Computed values

| Formula | Space group | System | Method | Remark | net spin moment [μ_B/atom] | measured |
|---|---|---|---|---|---|---|
| RuCo7 | Amm2 | - | PBE | - | 1.38 | - |
| MnP | P63/mmc | - | PBEsol | not the ground state; doubtful: it relaxed to a cell whose proportions differ from the given one's by over 8% | 0.58 | MnP (MnP type, Pnma): saturation moment per atom 0.65 μB (saturation magnetisation) |
| VMn2Al | P4/mmm | - | LDA | doubtful | 0.48 | VMn2Al (Fm-3m): saturation moment per atom 0.475 μB (4.2 K, magnetisation) |
| tetrataenite (NiFe) | - | - | LAK | - | 1.81 | Fe0.5Ni0.5 (alloy, Fm-3m): saturation moment per atom 1.69 μB (experimental value quoted from Swartzendruber et al.) |
| FeVO4 | Cmmm | - | PBEsol | - | 0.25 | - |
| Co | Cmcm | - | LDA | - | 1.32 | Co (close-packed): saturation moment per atom 1.7 μB |
| Ni4FeRu3 | R-3m | at 7.5 GPa | PBE | - | 0.50 | - |
| BaSr3Cr4O12 | P1 | - | PBE+U | - | 0.40 | - |